{"formula": "Zr2SnC", "sg": "P63/mmc", "case": "constrained to the Zr2GeC lattice", "xc": "DFT (PBEsol)", "theoretical band gap E_g [eV]": 0.0}
{"formula": "KMnSb", "sg": "P4/nmm", "xc": "DD-r2SCANH", "theoretical band gap E_g [eV]": 1.7}
{"formula": "Zr4SnC2Se", "sg": "P-6m2", "case": "-2.25% (0001) biaxial strain", "xc": "HSE03", "theoretical band gap E_g [eV]": 0.0}
{"formula": "LiBi4Nb3O14", "sg": "C2/c", "case": "shear strain of +4.5% between the [001] and [010] directions", "xc": "hybrid DFT (HSE06)", "theoretical band gap E_g [eV]": 4.1, "expt.": "unstrained LiBi4Nb3O14 (C2/c): band gap = 3.0 eV (UV-visible spectra)"}
{"formula": "Zr12Cu3Ni", "sg": "I4/mmm", "xc": "DFT (LDA)", "theoretical band gap E_g [eV]": 0.0}
{"formula": "Ca2ZnO3", "sg": "P-3m1", "case": "on the lattice of Ca2CdO3", "xc": "hybrid DFT (HSE06)", "theoretical band gap E_g [eV]": 4.0}
{"formula": "CaMn2O5", "sg": "Pmmn", "case": "+2% uniaxial deformation along [001]", "xc": "hybrid DFT (HSE06)", "theoretical band gap E_g [eV]": 1.9}
{"formula": "SrPb2Te3", "sg": "P-3m1", "case": "constrained to the SrSn2Te3 lattice", "xc": "rVV10+SOC", "theoretical band gap E_g [eV]": 0.4}
{"formula": "Hf2Ti2NbN5", "sg": "R-3m", "case": "-1.2% (0001) biaxial strain", "xc": "GAM", "theoretical band gap E_g [eV]": 0.0}
{"formula": "C18H12N4", "sg": "P-1", "case": "+1.5% (001) biaxial strain", "xc": "DD-r2SCANH", "theoretical band gap E_g [eV]": 3.3}
{"formula": "PbNb6S16", "sg": "Amm2", "case": "external pressure of 1 GPa", "xc": "hybrid DFT (HSE06)", "theoretical band gap E_g [eV]": 0.0}
{"formula": "C6H6INO", "sg": "P21", "case": "external pressure of 1.5 GPa", "xc": "RS-DDH", "remark": "doubtful: the cell may not be fully relaxed", "theoretical band gap E_g [eV]": 5.3}